We ran DFT (r2SCAN) on wurtzite GaBi (P63mc) (at 2 GPa) and found that its mean atomic volume is 30.7 Å^3/atom.
When LaPbAlNbO6 (No. 216) (+1% biaxial strain in the (111) plane) is calculated with PET-OMat-S (machine-learned potential), the mean atomic volume is 12.5 Å^3/atom.
When YTaO4 (No. 115) is calculated with DFT (PBEsol), the mean atomic volume is 11.2 Å^3/atom. Experiment gives YTaO4 (P2/c) a volume of 12.22 Å³/atom (diffraction).
We ran DFT (PBEsol) on MoReS2Te2 (No. 44) (+1.2% biaxial strain in the (001) plane) and found that its mean atomic volume is 21.5 Å^3/atom.
When ice VIII (H2O) (+0.5% biaxial strain in the (001) plane) is calculated with CHGNet 0.3.0+D3(BJ) (machine-learned potential), the mean atomic volume is 6.3 Å^3/atom. Experimentally, unstrained H2O (I41/amd) has a volume of 6.20 Å³/atom (diffraction).
We ran DFT (PBEsol) on SrSc2ZrO6 (R32) and found that its mean atomic volume is 12.5 Å^3/atom.
When Ge2Sb2Te5 (No. 8) is calculated with DFT (PBE), the mean atomic volume is 32.2 Å^3/atom.
We ran DFT-LDA on Sb2RuCoO6 (No. 99) (at 2 GPa) (remark: doubtful: it relaxed to a cell whose proportions differ from the given one's by over 8%) and found that its mean atomic volume is 11.2 Å^3/atom.